Formula & Space group & System & Method & Volume [Å³/atom] & measured \\
\hline
cubic antiperovskite Ca$_3$GeO & #221 & - & r2SCAN+rVV10 & 20.8 & volume = 21.14 Å³/atom (diffraction) \\
2H-WSSe & #186 & - & LDA & 18.3 & - \\
Co$_8$PN & #111 & - & PBEsol & 11.1 & - \\
Li$_4$MoCrO$_8$ & #38 & -0.8% uniaxial strain parallel to [010] & PBEsol & 11.1 & - \\
Si$_4$C$_3$Ge & #8 & - & PET-OMat-S (machine-learned potential) & 12.8 & - \\
ScBa2NbO6 & P4/mmm & - & MACE-MPA-0 (machine-learned potential) & 14.6 & - \\
PbHgTe$_2$ & #166 & under 3 GPa & vdW-DF-cx & 29.2 & - \\
LuTaO4 & P-4m2 & - & PBEsol & 11.1 & LuTaO4 (P2/c): volume = 11.92 Å³/atom (diffraction) \\
Cd2AsI & P3m1 & - & PW91 & 30.4 & - \\
Ti$_4$CoAlN$_2$ & #187 & -3% uniaxial strain parallel to [0001] & r2SCAN & 12.1 & - \\
Ti$_2$Si$_3$C$_5$ & #160 & - & MACE-MPA-0 (machine-learned potential) & 11.7 & - \\
Rb$_4$Br$_3$Cl & #229 & - & r2SCAN+D4 & 33.6 & - \\
anti-Ruddlesden–Popper Ca4As2O & I4/mmm & - & MACE-MPA-0 (machine-learned potential) & 23.3 & - \\
Ti$_4$Se$_3$Te$_5$ & #6 & - & PBE+D3(BJ) & 24.0 & - \\
Cu2CoNi & Fm-3m & at 6 GPa & PBEsol & 10.6 & - \\
Al$_5$BN$_6$ & #146 & -0.5% (0001) biaxial strain & PBEsol & 9.5 & - \\